DFT results

V₃Ta₂WC₆ in P4mm was studied in PBEsol, where its cell volume per atom equals 9.9 Å³/atom. 1T-platinum diselenide (+1% uniaxial strain parallel to [112̄0]) was studied in vdW-DF2, where its cell volume per atom equals 25.1 Å³/atom. In the lab, unstrained PtSe2 (P-3m1) shows a volume of 20.18 Å³/atom (diffraction). ordered In₀.₅Ga₀.₅AsO₄ in C2 was studied in r2SCAN (remark: doubtful: two programs disagree under PBEsol), where its cell volume per atom equals 15.3 Å³/atom. InGaPSb in Cm was studied in PBEsol, where its cell volume per atom equals 26.8 Å³/atom. NbW₂MoB₄ in Amm2 was studied in MS-PBEl, where its cell volume per atom equals 10.6 Å³/atom. Within OFR2, La₄SnS₃ in I4/mmm (remark: doubtful: the cell isn't fully relaxed) is found to have a cell volume per atom of 27.3 Å³/atom. fluorite-type PtAl2 in Fm-3m was studied in MEAM (force field), where its cell volume per atom equals 17.6 Å³/atom. As measured, it has a volume of 17.20 Å³/atom (diffraction). LiTl₂AlCl₆ in Fm3̄m was studied in r2SCAN, where its cell volume per atom equals 23.3 Å³/atom. Within optB88-vdW, CaMgPtGe₂ in I4̄m2 is found to have a cell volume per atom of 19.8 Å³/atom. BaBi₂Al₂O₇ in R32 (under biaxial strain of -0.75% in the (0001) plane) was studied in PBEsol, where its cell volume per atom equals 17.4 Å³/atom. ordered La₃As₁.₅P₀.₅ in Cm (+1.5% uniaxial strain parallel to [100]) was studied in r2SCAN+SOC, where its cell volume per atom equals 33.9 Å³/atom. CoAlSi in P2₁/m (pressurized to 9 GPa) was studied in LDA, where its cell volume per atom equals 12.3 Å³/atom. Mg3Zn2Te5 in I-4m2 was studied in PET-MAD-S 1.6 (machine-learned potential), where its cell volume per atom equals 31.5 Å³/atom. Within LDA, CaMg₂Bi₂ in P3̄m1 (under biaxial strain of -0.75% in the (0001) plane) is found to have a cell volume per atom of 28.3 Å³/atom. As measured, unstrained CaMg2Bi2 (P-3m1) has a volume of 29.57 Å³/atom (173 K, diffraction). Within r2SCAN, Rb₂YScSeS₃ in Pm is found to have a cell volume per atom of 26.7 Å³/atom. Within PET-OMAD-S (machine-learned potential), beryllium telluride (BeTe) in F4̄3m is found to have a cell volume per atom of 22.1 Å³/atom. V4Au3 in P6/mmm was studied in HSE06, where its cell volume per atom equals 15.6 Å³/atom. ordered Cd₀.₅Hg₀.₅Se in P4/mmm was studied in HSE03, where its cell volume per atom equals 23.3 Å³/atom. Within HSE06, AgRhS2 in R-3m is found to have a cell volume per atom of 19.3 Å³/atom. Within rVV10, As in P-3m1 is found to have a cell volume per atom of 26.0 Å³/atom. In experiments on As (R-3m), the volume is 21.53 Å³/atom (diffraction). bismuth tantalate (BiTaO₄) in Cm was studied in MACE-MPA-0 (machine-learned potential), where its cell volume per atom equals 15.8 Å³/atom. When BiTaO4 (Pnna) is measured, the volume is 13.72 Å³/atom (diffraction). ordered Si₀.₅Ge₀.₁Sn₀.₄ in I4̄m2 was studied in SCAN, where its cell volume per atom equals 26.0 Å³/atom. Cs2AgAuTe2 in P-6m2 (-0.5% uniaxial strain along [0001]) was studied in BEEF-vdW, where its cell volume per atom equals 39.8 Å³/atom. AgMg₂AlTe₄ in I4̄2m (pressurized to 1.5 GPa) was studied in r2SCAN, where its cell volume per atom equals 31.2 Å³/atom. Within AM05, ordered Sn₀.₂₅Si₀.₂₅Ge₀.₅ in R3m (under biaxial strain of -3% in the (0001) plane) is found to have a cell volume per atom of 24.2 Å³/atom. Sc₃Pd₂Ni in P4/mmm (-1% uniaxial strain parallel to [110]) was studied in r2SCAN+SOC, where its cell volume per atom equals 17.0 Å³/atom. Within r2SCAN, GeSiC in P3m1 (pressurized to 3 GPa) is found to have a cell volume per atom of 13.7 Å³/atom. aluminum sulfide (Al₂S₃) in C2/m (under biaxial strain of -1% in the (001) plane) was studied in rVV10, where its cell volume per atom equals 22.4 Å³/atom. C15 NbCr₂ in Fd3̄m (under biaxial strain of +1.5% in the (001) plane) was studied in r2SCAN+rVV10, where its cell volume per atom equals 13.8 Å³/atom. In experiments on unstrained NbCr2 (Fd-3m), the volume is 14.13 Å³/atom (diffraction). Within r2SCAN, TiGeO₄ in I4₁/a is found to have a cell volume per atom of 9.5 Å³/atom. Within PET-OMAD-S+D3(BJ) (machine-learned potential), RbBa₂TlI₆ in R3 (remark: doubtful: it relaxed to a cell whose proportions differ from the given one's by over 8%) is found to have a cell volume per atom of 47.0 Å³/atom. Ti₂Ta₅W in C2 was studied in r2SCAN, where its cell volume per atom equals 17.4 Å³/atom.